Within LDA, GaAlPAs (Pm) is found to have a volume per atom of 21 Å³ per atom.
CsCl-type RuAl was studied in PBE, where its volume per atom equals 14 Å³ per atom. In the lab, it shows a volume of 13.39 Å³/atom (diffraction).
Within r2SCAN, Ta4NbP5 (P-6m2) is found to have an isotropic shear modulus μ (Hill approximation) of 127.8 GPa, a modulus of elasticity (Hill average) of 317.8 GPa, a C$_{11}$ of 297.6 GPa, a C$_{12}$ of 124.0 GPa, a C$_{13}$ of 155.3 GPa and a C$_{33}$ of 438.9 GPa.
SrCaZr2O6 (I-42m) was studied in HSE06@PBE, where its theoretical electronic band gap equals 5.7 eV.
Within HSE06@PBE, tetragonal LaOF (P4/nmm) is found to have a theoretical electronic band gap of 7.0 eV.
IrCoSi$_2$ (P4/mmm) was studied in RPBE, where its theoretical electronic band gap equals 0.0 eV.
SiO$_2$ (I4$_1$/amd) was studied in SevenNet-0+D3(BJ) (machine-learned potential), where its lowest zone-centre optic mode frequency (negative when imaginary) equals 306.0 cm-1.
Within PBEsol, InZr$_2$S$_3$ (P$\bar{3}$m1) (remark: doubtful: it includes the strain energy of another functional's geometry) is found to have a ΔH$_f$ of -1.3 eV/atom.
BiTaK$_2$S$_6$ (P4/mmm) was studied in SevenNet-0 (machine-learned potential), where its lowest zone-centre optic mode frequency (negative when imaginary) equals -253.4 cm-1.
HfZr3O8 (P-4m2) (-1.6% biaxial strain in the (001) plane) was studied in PBEsol+SOC (remark: doubtful), where its directional harmonic mean hole mass ⟨1/m$_h$*⟩⁻¹ equals 1.169 m_e.
Al$_2$Se$_3$ (R3) was studied in GW (G0W0@PBE), where its theoretical electronic band gap equals 2.4 eV. In the lab, Al2Se3 (α) shows a band gap of 3.1 eV.
B$_2$NP (R3m) (+3% isotropic strain within the (0001) plane) was studied in HSE06@PBE, where its theoretical minimum direct band gap equals 2.078 eV.